- tetragonal zirconium(IV) oxide, +1% biaxial strain in the (100) plane: DFT (r2SCAN) (remark: without LO-TO splitting) maximum zone-center phonon frequency (no LO-TO splitting) 645 cm^-1 [expt.: unstrained ZrO2 (tetragonal, P42/nmc): highest zone-centre phonon = 648 cm⁻¹ (powder, Raman spectroscopy)]
- ordered In0.5Ga0.5Se (#156), at 0.5 GPa: HSE06+D3 lattice parameter a 3.873 Å, c-axis lattice parameter 16.50 Å, mass per unit volume 5.307 g cm⁻³, mean nearest-neighbour (NN) spacing 2.547 Å, shortest Ga–X distance (X in the first shell) 2.492 Å, maximum first-shell Ga–neighbour separation r_max 2.616 Å
- ZnWO4 (P2/c), +2.4% uniaxial strain along [001], other dimensions held: DFT (LDA) calculated VBM–CBM gap 2.83 eV
- Mg2Cd3Se3Te2 (#160), -3.6% uniaxial strain along [0001]: DFT-PBEsol volume per atom 29.4 Å3/atom
- LaCuSn (#216): DFT (LDA) E_f -0.61 eV per atom
- Cd2Zn3S2Se3 (R3m), +1% biaxial strain in the (11-20) plane: DFT-PBEsol calculated smallest direct gap 0.580 eV
- Rb3CdH5 (#140), +1.6% biaxial strain in the (001) plane: DFT-PBEsol (remark: without LO-TO splitting) maximum zone-center phonon frequency (no LO-TO splitting) 1430 cm^-1
- Zr5Ru3 (P4/mmm), -2.25% uniaxial strain along [110]: r2SCAN-L volume per atom 18.6 Å3/atom